Simulation summary

We ran r2SCAN on InV<sub>5</sub>O<sub>8</sub> (space group C2/m) and found that its maximum on-site magnetic moment is 1.54 Bohr magnetons, its magnetization is 0.00 T and its magnetic energy difference ΔE = E<sub>other</sub> − E<sub>FM</sub> (lowest-energy other order) is -85 meV per magnetic atom.

When KNa<sub>2</sub>In(PO<sub>4</sub>)<sub>2</sub> (space group P-3) is calculated with HSE06, the calculated E<sub>g</sub> is 5.70 eV.

When Pb<sub>2</sub>TiO<sub>4</sub> (space group P4<sub>2</sub>/mbc) is calculated with r2SCAN, the theoretical density is 7.69 g/cc, the decomposition energy ΔE<sub>d</sub> (compound minus competing phases) is 20 meV per atom and the cohesive energy E<sub>c</sub> is 5.25 eV/atom.

We ran r2SCAN on BeGa2SnAs4 (space group I-4) and found that its formation energy per atom is -0.35 eV/atom.

When TiWO<sub>2</sub>(PO<sub>4</sub>)<sub>2</sub> (space group P2<sub>1</sub>) is calculated with r²SCANh, the calculated E<sub>g</sub> is 1.53 eV.

When AgSbO3 (space group Pn-3) is calculated with HSE06, the calculated direct band gap is 1.95 eV. Experimentally, AgSbO3 (Fd-3m) has a band gap of 2.3 eV (powder, spectroscopic ellipsometry).

When MnSiTe<sub>3</sub> (space group P-31m) (elements: metals) is calculated with r2SCAN, the minimum swap energy ΔE<sub>swap</sub> over pairs of unlike atoms is 1.63 eV.

When GaSi<sub>2</sub>C<sub>4</sub>P (space group I-42m) is calculated with r2SCAN, the average volume per atom is 10.5 Å³/atom.